* BaSr$_3$Ag$_4$Sb$_4$ [C2/m]: r2SCAN (remark: without LO-TO splitting) highest phonon wavenumber at q = 0 (without LO–TO splitting) 161 cm^-1
* BaIrNiCu [R3m], +1.6% biaxial strain in the (0001) plane: r2SCAN (remark: without LO-TO splitting) highest phonon wavenumber at q = 0 (without LO–TO splitting) 221 cm^-1
* RbLuTe2 [P63/mmc]: DD-PBE0 calculated min. direct gap 3.028 eV
* Al$_2$Ga$_3$N$_4$P [Imm2]: PET-OMat-S (machine-learned potential) polycrystalline longitudinal sound velocity 7.437 km/s, transverse elastic wave velocity in the polycrystal 4.276 km/s, Θ$_D$ (elastic) 604.1 K
* Lu$_2$In$_2$Se$_5$S [Cm]: r²SCAN+D3(BJ) minimum optical phonon frequency ω$_{min}$ at the Γ point (imaginary modes negative) 28.32 cm^-1
* BaNiBiO6 [P312], on the lattice of BaPtBiO6: TM DOS within ~0.2 eV of E$_F$ 0.878 states/eV per atom, degree of spin polarisation around E$_F$ -94.32 %, largest single-site spin moment (m$_{max}$) 0.154 μ_B
* AlB$_3$As$_4$ [R3m], external pressure of 10 GPa: PBEsol minimum optical phonon frequency ω$_{min}$ at the Γ point (imaginary modes negative) 53.89 cm^-1
* Cr3Si-type V$_3$Pt, uniaxial strain ∥ [110]: +1.5%: PBEsol average volume per atom 13.5 Å3/atom [measured: unstrained V3Pt (Pm-3n): volume = 13.95 Å³/atom (diffraction)]
* GaCl [C2/m], +2.4% shear strain between [100] and [010]: HSE06+D3 (remark: without LO-TO splitting) highest phonon wavenumber at q = 0 (without LO–TO splitting) 321 cm^-1
* BaBe$_2$P$_2$ [I4/mmm]: HSE06 calculated band gap E$_g$ 0.87 eV
* Sc$_2$TiN$_2$ [R-3m]: PBEsol ρ 4.284 g/cm^3, average distance from each atom to its closest neighbor 2.149 angstrom, lattice parameter a 3.109 angstrom, lattice constant c 23.02 angstrom, mean bond length between the Ti site and its 6 nearest neighbours 2.157 angstrom
* Tl$_3$BiS$_4$ [I4/mmm]: LDA E$_f$ -0.35 eV per atom
* Ti$_2$HfRh$_3$ [P4/mmm]: HSEsol average volume per atom 15.1 Å3/atom
* Zn$_4$Se$_3$Te [R3m]: BEEF-vdW hole effective mass m$_h$* harmonically averaged over directions 0.221 m_e, shear modulus (VRH average) 24.49 GPa, polycrystalline Young's modulus (Hill) 63.01 GPa, elastic stiffness coefficient c$_{11}$ 87.00 GPa, elastic stiffness coefficient c$_{12}$ 32.34 GPa
* LuTaO$_4$ [I-4m2]: SCAN+rVV10 E$_f$ -3.48 eV per atom
* YIn$_4$N$_5$ [I-4m2]: r²SCAN+rVV10 E$_f$ -0.44 eV per atom
* Rb2N3I [P4/mbm]: r²SCAN+D3(BJ) E$_f$ -0.80 eV per atom
* SrLaAsS [R3m], [11-20]–[0001] shear strain: +1.8%: HSE06 calculated min. direct gap 1.627 eV
* InB$_4$Sb$_5$ [Imm2]: PBEsol average volume per atom 20.4 Å3/atom
* VTiTaO$_6$ [P4$_2$nm]: AM05 largest single-site spin moment (m$_{max}$) 1.650 μ_B
* LaYTl$_2$Te$_3$S [Pm]: r2SCAN static ε$_r$ 20.2
* Ga$_4$PAsSb$_2$ [Pmm2], uniaxial strain ∥ [010]: -0.75%: vdW-DF3-opt2 average volume per atom 25.3 Å3/atom
* SrMgZn$_2$Ga$_2$ [P-3m1]: r2SCAN ρλ along the c-axis 18.96 10⁻¹⁶ Ω m²
* CsAuSe3 [C2/c], +2.4% shear strain between [001] and [010]: PBEsol average distance from each atom to its closest neighbor 2.638 angstrom, minimum first-shell distance around Cs 3.499 angstrom, distance from Cs to its farthest first-shell neighbor 3.835 angstrom